Computed values

With DFT-HSE06, we obtain for tetragonal Pb2GeO4 (P42/mbc) a computed bandgap of 2.9 eV. With r2SCAN+rVV10, we obtain for the (110) facet of orthorhombic Ag8Sn3VTe4S8 (Fmm2) (remark: perhaps lowered by a distortion) a surface energy of 0.5 J/m2. With r2SCAN+rVV10, we obtain for monoclinic MnGeI4 (C2/m) a mean atomic volume of 35 A^3/atom. Calculations on Y3GaO6 (Ia-3) with DFT-r2SCAN yield a bulk modulus B of 153 GPa. Calculations on a neutral Al vacancy in LaAu2AlGe (P4/nmm) with DFT-r2SCAN yield a net magnetic moment of the vacancy supercell relative to the pristine supercell of 0.00 Bohr magnetons. With DFT-r2SCAN, we obtain for the (11-1) facet of pseudowollastonite-type SrSiO3 a surface energy of 0.8 J/m2. With band alignment in G0W0 (on r2SCAN's bands), we obtain for the (11-20) surface of Li2SiF6 (P321) a quasiparticle ionisation energy (IE) from G_0W_0 of 12.51 eV and a G0W0 electron affinity of the most stable surface of -1.94 eV. With r2SCAN+U+rVV10, we obtain for rhombohedral Sc3MoO6 (R-3) a mean atomic volume of 12 A^3/atom. With DFT-HSE06, we obtain for monoclinic HgAu2SnSeS3 (Cm) a computed minimum direct energy gap of 1.15 eV. Calculations on rhombohedral LaCrO3 with DFT-r2SCAN yield a ΔHf of -3.2 eV/atom. As measured, LaCrO3 (Pnma) has a formation enthalpy of -1536 kJ/mol (298.15 K, from solid-state cell emf measured at 875-1175 K). With DFT-r2SCAN, we obtain for monoclinic InGaAl2O6 (C2/c) a mean atomic volume of 12 A^3/atom. Calculations on the (010) facet of orthorhombic Ti3CuN (Cmcm) with DFT-r2SCAN yield a surface energy of 2.1 J/m2.